Relaxed structures from a DFT study of Sc on Y's site in YOF (R-3m)

They can include metastable forms and reference structures, such as a clean host or a free molecule. Learned potentials proposed many of the starting structures, and made any amorphous part.

A periodic cell (F22O22ScY21, charge +1, net moment 1 μB), relaxed in DD-RSH-CAM with forces of up to 0.12 eV/Å left:
66
Lattice="7.5924 -6.5752 0 -7.5924 -2.1917 6.2998 -1.8981 -7.6711 -6.2998" pbc="T T T"
F -0.097 -8.721 -5.52
Y 3.768 -13.144 -4.695
Y 1.892 -9.855 -4.538
Y -1.913 -9.841 -4.522
O 0.003 -10.949 -3.971
O 1.879 -7.646 -3.996
O 1.958 -14.201 -3.94
O 3.788 -11.044 -3.948
O -2.005 -7.61 -3.851
O -0.023 -13.171 -2.293
O -1.855 -9.782 -2.251
O 1.918 -9.835 -2.283
O 5.693 -9.799 -2.343
O -3.521 -6.733 -2.155
O -0.064 -6.65 -2.246
Sc -1.694 -7.793 -1.76
Y 5.704 -7.643 -1.789
Y 0.024 -10.969 -1.739
Y -3.817 -10.948 -1.722
Y 3.841 -10.852 -1.711
Y -5.775 -7.762 -1.7
Y 1.918 -7.651 -1.74
Y -0.028 -4.375 -1.715
F 2.105 -12.17 -0.882
F -5.749 -12.025 -0.659
F -1.919 -12.032 -0.71
F -7.587 -8.787 -0.705
F 0.029 -8.784 -0.688
F 3.82 -8.759 -0.7
F 1.87 -5.479 -0.721
F 0.003 -2.19 -0.713
F -3.947 -8.864 -0.642
F -1.897 -5.284 -0.647
F -1.908 -7.649 0.463
F 0.082 -11.066 0.622
F -1.901 -14.267 0.671
F -3.81 -11.034 0.743
F -5.768 -7.63 0.708
F 1.947 -7.639 0.714
F 5.721 -7.643 0.68
F 3.772 -4.387 0.675
F -3.841 -4.335 0.722
F 0.035 -4.342 0.729
Y -1.899 -12.063 1.729
Y -3.808 -8.765 1.7
Y 0.004 -8.744 1.712
Y -1.905 -5.451 1.712
Y -7.627 -8.761 1.787
Y 3.787 -8.765 1.757
Y -5.701 -5.489 1.76
Y 1.894 -5.462 1.752
O -1.878 -9.836 2.223
O 1.86 -9.857 2.294
O -7.621 -6.601 2.345
O -3.781 -6.583 2.26
O -0.03 -6.567 2.265
O -1.885 -3.257 2.324
O -3.784 -8.756 3.979
O -0.021 -8.738 3.984
O -5.7 -5.487 3.977
O -1.927 -5.462 3.997
O -3.84 -2.225 3.975
Y -3.813 -6.565 4.526
Y -0.028 -6.554 4.529
Y -5.733 -3.301 4.542
F -1.914 -7.651 5.612

A periodic cell (F22O22ScY21, charge +4), relaxed in DD-RSH-CAM with forces of up to 0.26 eV/Å left:
66
Lattice="7.5924 -6.5752 0 -7.5924 -2.1917 6.2998 -1.8981 -7.6711 -6.2998" pbc="T T T"
F -0.382 -8.563 -5.189
Y 3.508 -12.957 -4.977
Y 1.853 -9.792 -4.528
O 0.005 -11.029 -4.011
O 3.715 -11.007 -3.981
O 1.989 -14.135 -3.93
O -2.376 -7.336 -3.372
O -3.269 -6.86 -2.734
O -0.202 -6.796 -2.355
O -0.049 -13.202 -2.271
O -5.688 -9.874 -2.29
O 1.893 -9.783 -2.266
O 5.698 -9.846 -2.316
O -1.788 -9.697 -2.292
Y 0.046 -11.008 -1.764
Y 5.742 -7.66 -1.797
Y 1.936 -7.631 -1.758
Y -0.047 -4.406 -1.767
Y -3.806 -10.932 -1.718
Y 3.809 -10.723 -1.67
Y -5.859 -7.781 -1.683
Sc -1.559 -7.924 -1.314
F 2.276 -12.254 -1.137
F -2.09 -5.675 -0.851
F -3.681 -8.543 -0.814
F 1.766 -5.543 -0.806
F -1.914 -12.056 -0.689
F 0.03 -2.256 -0.669
F -7.569 -8.829 -0.647
F 0.08 -8.793 -0.564
F 3.903 -8.679 -0.641
F -5.873 -11.911 -0.544
F 3.645 -4.368 0.532
F 0.174 -11.108 0.558
F -5.716 -7.614 0.642
F -3.791 -10.919 0.671
F -1.807 -7.715 0.7
F -0.085 -4.457 0.656
F -3.821 -4.328 0.667
F -1.952 -14.446 0.782
F 1.977 -7.63 0.757
F 5.957 -7.474 0.862
Y -1.89 -12.061 1.722
Y -3.74 -8.778 1.728
Y -7.437 -8.667 1.672
Y 0.001 -2.415 1.673
Y 0.066 -8.763 1.81
Y 3.815 -8.755 1.786
Y -5.681 -5.458 1.759
Y -1.945 -5.48 1.761
Y 1.848 -5.528 1.764
O -3.8 -6.588 2.244
O -1.822 -9.899 2.257
O 1.93 -9.856 2.327
O -5.663 -9.799 2.276
O -7.603 -6.592 2.313
O -0.044 -6.567 2.323
O -1.886 -3.284 2.319
O -3.77 -8.782 3.957
O 0.015 -8.755 4.031
O -5.73 -5.495 3.965
O -1.982 -5.422 4.025
Y -3.865 -6.577 4.462
Y -0.063 -6.554 4.536
Y -5.715 -3.32 4.544
F -1.969 -7.64 5.479

A periodic cell (F22O22ScY21, charge +4, net moment 2 μB), relaxed in DD-RSH-CAM with forces of up to 0.78 eV/Å left:
66
Lattice="7.5924 -6.5752 0 -7.5924 -2.1917 6.2998 -1.8981 -7.6711 -6.2998" pbc="T T T"
F -0.377 -8.565 -5.19
Y 3.464 -12.959 -5.022
Y 1.847 -9.79 -4.524
O 0 -11.027 -4.01
O 3.701 -11.032 -3.988
O 1.964 -14.131 -3.949
O -2.4 -7.315 -3.389
O -3.278 -6.845 -2.738
O -0.053 -13.2 -2.271
O -5.685 -9.866 -2.29
O 5.695 -9.858 -2.317
O 1.898 -9.785 -2.265
O -1.773 -9.671 -2.287
O -0.167 -6.804 -2.326
Y 0.052 -11.007 -1.765
Y 5.744 -7.668 -1.805
Y 1.94 -7.629 -1.756
Y -0.044 -4.418 -1.763
Y -3.799 -10.917 -1.719
Y 3.81 -10.733 -1.667
Y -5.863 -7.775 -1.688
Sc -1.511 -7.917 -1.284
F 2.273 -12.255 -1.134
F -3.659 -8.5 -0.829
F -2.087 -5.688 -0.836
F 1.774 -5.54 -0.802
F -1.915 -12.058 -0.688
F 0.026 -2.258 -0.668
F -7.568 -8.828 -0.644
F 3.909 -8.683 -0.641
F -5.869 -11.904 -0.543
F 0.106 -8.809 -0.542
F 3.616 -4.355 0.511
F 0.17 -11.119 0.56
F -5.717 -7.62 0.644
F -3.788 -10.914 0.666
F -1.793 -7.719 0.721
F -0.09 -4.453 0.66
F -3.819 -4.328 0.668
F -1.969 -14.473 0.786
F 1.974 -7.633 0.759
F 5.955 -7.463 0.853
Y -1.894 -12.078 1.721
Y -3.737 -8.778 1.726
Y -7.436 -8.676 1.687
Y 0 -2.403 1.673
Y 0.07 -8.77 1.82
Y 3.812 -8.754 1.785
Y -5.685 -5.46 1.754
Y -1.946 -5.477 1.767
Y 1.836 -5.527 1.764
O -3.801 -6.587 2.24
O -1.821 -9.913 2.256
O 1.932 -9.858 2.331
O -5.655 -9.802 2.274
O -7.606 -6.6 2.316
O -0.047 -6.57 2.329
O -1.884 -3.278 2.319
O -3.766 -8.779 3.952
O 0.018 -8.758 4.034
O -5.734 -5.496 3.961
O -1.981 -5.412 4.026
Y -3.87 -6.57 4.449
Y -0.06 -6.553 4.54
Y -5.713 -3.322 4.55
F -1.979 -7.64 5.452

A periodic cell (F22O22ScY21, charge +4, net moment 2 μB), relaxed in HSE06 with forces of up to 0.55 eV/Å left:
66
Lattice="7.5924 -6.5752 0 -7.5924 -2.1917 6.2998 -1.8981 -7.6711 -6.2998" pbc="T T T"
F -0.359 -8.578 -5.237
Y 3.494 -12.969 -5.003
Y 1.845 -9.796 -4.53
O -0.001 -11.019 -4.007
O 3.717 -11.031 -3.98
O 1.926 -7.618 -4.021
O 1.979 -14.139 -3.944
O -2.418 -7.305 -3.391
O -3.303 -6.823 -2.71
O -0.04 -13.191 -2.274
O -5.685 -9.87 -2.287
O 5.7 -9.859 -2.315
O 1.902 -9.796 -2.266
O -1.793 -9.663 -2.305
O -0.184 -6.792 -2.338
Y 0.056 -11.004 -1.759
Y 5.744 -7.667 -1.795
Y 1.941 -7.638 -1.751
Y -0.042 -4.413 -1.765
Y -3.807 -10.929 -1.721
Y 3.817 -10.739 -1.671
Y -5.849 -7.776 -1.688
Sc -1.548 -7.904 -1.307
F 2.25 -12.239 -1.077
F -3.687 -8.51 -0.823
F -2.076 -5.682 -0.825
F 1.777 -5.541 -0.789
F -1.91 -12.05 -0.692
F -7.576 -8.822 -0.653
F 0.023 -2.258 -0.672
F -5.855 -11.916 -0.559
F 0.092 -8.814 -0.564
F 3.909 -8.677 -0.637
F 3.628 -4.347 0.534
F 0.157 -11.109 0.574
F -3.791 -10.917 0.667
F -1.806 -7.721 0.724
F -5.705 -7.627 0.651
F 1.974 -7.638 0.744
F -0.087 -4.46 0.653
F -3.811 -4.331 0.668
F -1.95 -14.457 0.776
F 5.95 -7.481 0.837
Y -1.886 -12.07 1.722
Y -3.742 -8.781 1.731
Y -7.44 -8.674 1.678
Y -5.678 -5.461 1.749
Y -0.006 -2.403 1.676
Y 0.069 -8.77 1.813
Y 3.815 -8.757 1.782
Y -1.942 -5.483 1.761
Y 1.843 -5.523 1.758
O -3.799 -6.589 2.243
O -1.821 -9.91 2.261
O 1.936 -9.858 2.327
O -7.603 -6.6 2.31
O -0.039 -6.569 2.325
O -1.887 -3.282 2.318
O -3.773 -8.784 3.958
O 0.017 -8.757 4.034
O -5.736 -5.497 3.964
O -1.978 -5.418 4.026
Y -3.868 -6.572 4.46
Y -0.05 -6.552 4.538
Y -5.715 -3.32 4.551
F -1.97 -7.64 5.457

A periodic cell (F22O22ScY21, charge +1, net moment 1 μB), relaxed in HSE06 with forces of up to 0.13 eV/Å left:
66
Lattice="7.5924 -6.5752 0 -7.5924 -2.1917 6.2998 -1.8981 -7.6711 -6.2998" pbc="T T T"
F -0.135 -8.698 -5.506
Y 3.728 -13.118 -4.689
Y -1.927 -9.872 -4.524
Y 1.878 -9.844 -4.536
O 1.932 -14.202 -3.972
O 3.773 -11.017 -3.975
O -0.014 -10.943 -3.973
O 1.877 -7.641 -3.998
O -2.053 -7.58 -3.844
O -0.005 -13.167 -2.296
O -5.718 -9.883 -2.331
O 1.923 -9.848 -2.288
O 5.696 -9.824 -2.347
O -3.494 -6.752 -2.305
O -1.866 -9.761 -2.249
O -0.084 -6.656 -2.248
Y 5.7 -7.655 -1.776
Y 0.033 -10.968 -1.737
Y -3.812 -10.944 -1.723
Y 3.856 -10.919 -1.745
Sc -1.731 -7.772 -1.718
Y -5.709 -7.742 -1.736
Y 1.914 -7.666 -1.734
Y -0.018 -4.382 -1.723
F 2.067 -12.146 -0.845
F -5.751 -12.004 -0.654
F -1.905 -12.027 -0.715
F -7.571 -8.783 -0.691
F 0.032 -8.789 -0.667
F 3.824 -8.771 -0.698
F 1.864 -5.485 -0.72
F -0.005 -2.206 -0.695
F -3.911 -8.843 -0.642
F -1.892 -5.324 -0.647
F -1.92 -7.642 0.502
F 0.069 -11.048 0.641
F -1.892 -14.263 0.673
F -3.806 -11.025 0.74
F 5.721 -7.653 0.682
F -5.75 -7.633 0.706
F 1.94 -7.644 0.705
F -3.839 -4.359 0.715
F 3.752 -4.367 0.668
F 0.034 -4.345 0.734
Y -1.896 -12.057 1.724
Y -3.799 -8.759 1.714
Y 0.006 -8.754 1.726
Y 3.79 -8.767 1.741
Y -1.909 -5.473 1.725
Y -7.602 -8.731 1.775
Y -5.691 -5.481 1.75
Y 1.883 -5.465 1.752
O -1.881 -9.841 2.237
O 1.872 -9.851 2.295
O -7.603 -6.595 2.336
O -3.781 -6.585 2.274
O -0.025 -6.575 2.275
O -1.885 -3.277 2.317
O -3.79 -8.77 3.99
O -0.012 -8.748 3.999
O -5.695 -5.479 3.985
O -1.921 -5.461 4.01
Y -3.81 -6.569 4.531
Y -0.013 -6.562 4.538
Y -5.723 -3.288 4.55
F -1.921 -7.651 5.608

A periodic cell (F22O22ScY21, charge +4), relaxed in DD-RSH-CAM with forces of up to 0.11 eV/Å left:
66
Lattice="7.5924 -6.5752 0 -7.5924 -2.1917 6.2998 -1.8981 -7.6711 -6.2998" pbc="T T T"
F -0.263 -8.616 -5.351
Y 3.573 -13.003 -4.819
Y -1.892 -10.045 -4.567
Y 1.846 -9.768 -4.503
O 0.038 -10.982 -3.964
O 3.699 -10.956 -4.022
O 1.945 -14.184 -3.915
O 1.844 -7.569 -3.915
O -1.747 -7.25 -3.366
O -2.941 -6.833 -2.765
O -0.669 -6.805 -2.572
O 5.679 -9.795 -2.368
O -0.058 -13.188 -2.265
O -5.699 -9.919 -2.277
O -1.873 -9.841 -2.231
O 1.945 -9.839 -2.222
Y -3.841 -11.015 -1.712
Y 0.061 -11.017 -1.743
Y 3.883 -10.83 -1.712
Y -5.835 -7.792 -1.732
Y 2.074 -7.743 -1.662
Y -0.08 -4.259 -1.744
Sc -1.879 -8.086 -1.345
F 2.297 -12.296 -1.14
F 1.482 -5.703 -1.057
F -3.785 -8.607 -0.785
F -7.57 -8.798 -0.693
F -0.004 -8.646 -0.684
F -0.039 -2.222 -0.683
F -1.937 -12.082 -0.647
F -5.81 -12.012 -0.559
F 3.941 -8.707 -0.635
F -1.922 -5.384 -0.64
F 3.599 -4.541 0.533
F 0.174 -11.023 0.558
F -5.707 -7.618 0.633
F -1.925 -14.395 0.732
F -3.846 -10.865 0.693
F -1.924 -7.72 0.653
F 1.993 -7.624 0.713
F 0.069 -4.371 0.714
F -3.884 -4.339 0.674
F -1.563 -0.892 0.969
Y -7.453 -8.616 1.545
Y -1.92 -12.042 1.699
Y -1.938 -5.482 1.72
Y -3.79 -8.765 1.783
Y 0.05 -8.756 1.767
Y 3.815 -8.779 1.794
Y 1.856 -5.513 1.802
Y -5.676 -5.435 1.786
O -1.845 -9.861 2.242
O 1.912 -9.835 2.329
O -7.592 -6.573 2.312
O -3.815 -6.581 2.274
O -0.051 -6.577 2.29
O -1.891 -3.315 2.302
O -3.752 -8.776 4.005
O 0.016 -8.746 4.006
O -5.727 -5.46 4.008
O -1.973 -5.469 4.022
Y -1.839 -9.818 4.491
Y -3.844 -6.56 4.503
Y -0.075 -6.563 4.537
Y -5.716 -3.305 4.557
F -1.942 -7.66 5.564
